compound  symmetry  case  theory  remark  result  experimental value
YSi$_2$VO$_8$  I$\bar{4}$m2  on the lattice of InSi2VO8  LDA  -  mean electron mass 2.25 electron masses  -
zinc-blende SiGe  -  -  GFN1-xTB (tight binding)  -  energy relative to the P21 structure 14.07 meV/atom  -
ScGeSbSe$_4$  Cmme  -  PET-OMat-S (machine-learned potential)  -  energy of formation -0.64 eV per atom  -
Ga$_5$AlP$_6$  C222  +2.4% biaxial strain in the (001) plane  r²SCAN  -  static permittivity 11.4  -
germanium(II) oxide  -  nanosheet  GGA-PBE  -  ionization potential 5.59 eV  -
fcc platinum  -  -  GGA-PBEsol  -  elastic constant C44 80.79 GPa; Poisson's ratio (Hill average) 0.391; longitudinal speed of sound in a polycrystal 4.204 km/s; transverse speed of sound in a polycrystal 1.776 km/s; elastic Debye temperature 242.4 K  C44 = 76.5 GPa (single crystal, 300 K), Poisson's ratio = 0.39, longitudinal speed of sound = 4080 m/s (fcc, 293 K), transverse speed of sound = 1690 m/s (fcc), Debye temperature = 233 K (calorimetric, low temperature)
strontium magnesium fluoride  R$\bar{3}$m  -  GLLB-SC  -  mean electron mass 0.57 electron masses  -
HfAlN  Pmn2$_1$  -  r²SCAN  doubtful: it includes the strain energy of another functional's geometry  energy of formation -0.89 eV per atom  -
Hf3ZrN2  Amm2  at 15 GPa  r²SCAN  -  lattice constant a 3.191 Å; lattice constant b 7.346 Å; lattice constant c 7.425 Å; density 12.49 g/cm³; mean distance to the nearest neighbour 2.175 Å  -
Au3Sn3Si  Cm  -  r²SCAN  -  density of states within about 0.2 eV of the Fermi level 0.333 states/eV per atom  -
arsenic(III) sulfide  -  nanosheet  vdW-DF2  -  ionization potential 5.82 eV  -
CdHgTe$_2$  P$\bar{6}$m2  started as Amm2  PET-MAD-S 1.6 (machine-learned potential)  -  volume 34.5 Å³ per atom  -
K$_3$Ta$_2$NbO$_9$  P$\bar{3}$m1  -  HSE06@PBE  -  calculated smallest direct gap 3.910 eV  -
HS  P6$_3$mc  -  rev-vdW-DF2  -  volume 13.2 Å³ per atom  -
rock-salt titanium mononitride  -  -  PW91  -  volume 9.6 Å³ per atom  volume = 9.49 Å³/atom (diffraction)
GeSi$_3$O$_8$  P2/m  +2% biaxial strain in the (001) plane  GGA-PBE  -  lattice constant a 4.377 Å; lattice constant b 2.802 Å; lattice constant c 8.455 Å; density 4.563 g/cm³; mean distance to the nearest neighbour 1.821 Å; shortest distance from Si to its first shell of neighbours 1.802 Å  -
HfSnO$_4$  Cmmm  +1% uniaxial strain along [010]  GGA-PBEsol  -  mean electron mass 0.33 electron masses  -
ZrMoTi$_2$Si$_4$  Pmm2  -  GGA-PBE  -  density of states within about 0.2 eV of the Fermi level 0.603 states/eV per atom  -
SbGaSe$_2$Te  -  nanosheet  LDA  -  calculated band gap 0.00 eV  -
Ti$_2$IrPdSi$_4$  Pm  +1.5% uniaxial strain along [010]  r²SCAN  -  density of states within about 0.2 eV of the Fermi level 0.470 states/eV per atom; energy relative to the unstrained cell 1.091 meV/atom; uniaxial stress, positive in tension 1.718 GPa  -
boron phosphide  P6$_3$/mmc  -  r²SCAN+rVV10  -  lowest optical phonon at the zone centre (negative if imaginary) 49.15 cm⁻¹  -
Ba$_2$YCu$_3$O$_8$  P4/mmm  +1.5% biaxial strain in the (100) plane  r²SCAN  -  lattice constant c 11.60 Å; density 6.459 g/cm³; mean distance to the nearest neighbour 2.106 Å; shortest distance from Cu to its first shell of neighbours 1.917 Å; longest distance from Cu to its first shell of neighbours 2.027 Å; strain normal to the (100) plane -1.361 %  -
ZrPtP$_2$Cl$_2$  Pm  -0.5% uniaxial strain along [100]  PBE+D3(BJ)  -  lattice constant a 4.428 Å; lattice constant b 3.946 Å; lattice constant c 7.143 Å; density 5.585 g/cm³; mean distance to the nearest neighbour 2.388 Å; shortest distance from P to its first shell of neighbours 2.278 Å  -
Cu3SbSe4  I-42m  -  GGA-PBE  -  density of states within about 0.2 eV of the Fermi level 0.436 states/eV per atom  -
BaCrSb$_2$  I4/mmm  -  GGA-PBE  -  density of states within about 0.2 eV of the Fermi level 0.756 states/eV per atom; largest spin moment on one atom 3.277 μB  -
InAl2N3  P3m1  -  GGA-PBE  doubtful  static permittivity 10.4  -
ordered Ga0.75Al0.25Bi  R3m, #160  -  HSEsol  -  calculated band gap 0.00 eV  -
InAlPSb  P3m1  -  SevenNet-l3i5 (machine-learned potential)  -  volume 27.8 Å³ per atom  -
BaPt$_2$Se$_3$  P4$_1$2$_1$2  on the lattice of BaPt2S3  HSE06@PBE  -  calculated smallest direct gap 2.081 eV  -
cubic perovskite AlLaO$_3$  -  -  GGA-PBEsol  -  mean electron mass 0.52 electron masses  -
GeSi$_4$C$_4$Sn  Imm2  -2% biaxial strain in the (001) plane  MACE-MPA-0 (machine-learned potential)  -  volume 12.8 Å³ per atom  -
GeSiS$_2$Se$_2$  P1  P1 order with 58% unlike pairs  optB88-vdW  doubtful: it includes the strain energy of another functional's geometry  energy of formation -0.42 eV per atom  -